alpha-ThSi2-type LaGe2 [I41/amd, No. 141] by DFT-r2SCAN → calculated band gap 0.0 eV; vs experimental value: band gap 0 eV (ThSi2 type (tI12), a metal, no gap)
monoclinic silver bismuth telluride AgBiTe [C2/m, No. 12] by r2SCAN+rVV10 → bulk modulus 24 GPa
monoclinic hafnium titanium silicide Hf2Ti3Si4 [P21/c, No. 14], helium interstitial defect (He_i) by DFT-r2SCAN → ΔM_tot of the cell on adding one He atom 0.00 μB
monoclinic Ge1 Sn1 Te2 [Pm, No. 6] by DFT-r2SCAN → volume 31 A^3/atom
cubic Sb1 Sc3 Te3 [I4132, No. 214] by r2SCAN+rVV10 → minimum anti-site pair energy 0.69 eV
monoclinic yttrium zirconium oxide Y2ZrO5 [P21/c, No. 14] by PBEsol, at the ground state's structure → estimated energy separation from the Ce³⁺ 5d state to the conduction band minimum 0.32 eV
Hf3GeO8 [I-42m], neutral O vacancy by r2SCAN with the RPA's correction → RPA-corrected oxygen vacancy formation energy 4.54 eV
tetragonal lithium iridium germanide LiIrGe4 [I4/mcm, No. 140] by r2SCAN+rVV10 → E_f -0.3 eV atom⁻¹
tetragonal Sr-In compound Sr5In3 [I4/mcm, No. 140] by DFT-r2SCAN → E_f -0.5 eV atom⁻¹
orthorhombic Sr-Pt-Cd compound SrPtCd [Pnma, No. 62] by r2SCAN+rVV10 → total magnetic moment per atom 0.0 μB per atom
monoclinic yttrium aluminum nitride YAl7N8 [Cm, No. 8] by DFT-r2SCAN → hydrogenic donor ionization energy E_D 52.8 meV, a_B* of a hydrogen-like donor 14.6 angstrom, static relative permittivity ε_r screening a point charge 9.3
orthorhombic Bi1 Sb3 Te6 [Pmc21, No. 26] by r2SCAN+rVV10 → bulk modulus 24 GPa; vs experimental value: Bi1 Sb3 Te6 (alloy, R-3m): bulk modulus 39 GPa (ultrasonic pulse-echo)
orthorhombic zirconium aluminum silicide Zr2AlSi [Amm2, No. 38] by r2SCAN, at 300 K with vibrations → r2SCAN volume at room temperature including vibrational effects 18.94 A^3/atom
orthorhombic terbium nickel silicide TbNiSi2 [Cmcm, No. 63] by DFT-r2SCAN → shear elastic modulus 74 GPa, E 188 GPa
BaCaBi3 [Pnna], (301) surface by r2SCAN+rVV10 → work function Φ 3.5 eV
orthorhombic zirconium silicide ZrSi2 [Cmcm, No. 63], temperature: 1600 by PET-MAD corrected by r2SCAN, by classical dynamics → average linear CTE (300–1600 K, MD with a DFT-corrected MLIP) 11.4 10⁻⁶/K
BaCaHf2O6 [I4mm] by DFT-r2SCAN → total magnetic moment per atom 0.0 μB per atom
rhombohedral bismuth indium selenide Bi3InSe6 [R3m, No. 160] by DFT-HSE06 → calculated direct band gap 0.97 eV, calculated band gap with SOC 0.31 eV; vs experimental value: Bi1.5In0.5Se3 (alloy, R-3m): band gap 0.6 eV (film, optical)
rhombohedral scandium zirconium oxide Sc2Zr5O13 (0001) [R3, No. 146] by DFT-r2SCAN → specific surface energy 1.1 J m⁻²
Sc2Tc [I4/mmm], (001) surface by DFT-r2SCAN → specific surface energy 0.8 J m⁻²
cubic La-Ni-Bi compound LaNi4Bi12 [Im-3, No. 204] by r2SCAN+rVV10 → E_f -0.1 eV atom⁻¹
monoclinic Bi24 Sb7 Te48 Zr1 [Cm, No. 8] by r2SCAN+rVV10 → total magnetic moment per atom 0.0 μB per atom
USb [Pm-3m], (211) surface by DFT-r2SCAN → specific surface energy 0.7 J m⁻²
cubic indium gallium arsenide InGa7As8 [F-43m, No. 216] by DFT-r2SCAN → bulk modulus 70 GPa
monoclinic potassium dysprosium copper sulfide K2Dy4Cu4S9 [C2/m, No. 12] by r2SCAN+rVV10 (remark: another defect is cheaper) → minimum anti-site pair energy 2.14 eV
Li2PbO3 [C2/c] by DFT-r2SCAN → E_f -1.6 eV atom⁻¹
orthorhombic Co-Pt compound Co3Pt5 [Cmmm, No. 65], oxygen interstitial defect (O_i) by DFT-r2SCAN → E_b of one added O atom -0.51 eV, relaxation volume of one O interstitial 11.2 Å³, ΔM_tot of the cell on adding one O atom -0.12 μB
monoclinic rubidium thallium oxide RbTlO [C2/m, No. 12] by DFT-HSE06 → calculated band gap 2.0 eV
orthorhombic yttrium copper antimonide Y12Cu5Sb (100) [Immm, No. 71] by DFT-PBEsol → specific surface energy 1.2 J m⁻²
delafossite CuFeO2 (01-12) by r2SCAN+U+rVV10 → valence band maximum below the vacuum level 5.4 eV
tetragonal magnesium indium tin arsenide MgIn2SnAs4 [I-42m, No. 121], hydrogen interstitial defect (H_i) by DFT-r2SCAN → E_b of one added H atom -1.38 eV, relaxation volume of one H interstitial 8.9 Å³, ΔM_tot of the cell on adding one H atom 0.00 μB
monoclinic As2 Ge3 P1 [C2/m, No. 12] by derived from HSE06, and from the study of doping limits (r2SCAN+rVV10, against HSE06's band edges) → separation of the n-type and p-type Fermi-level pinning energies 1.22 eV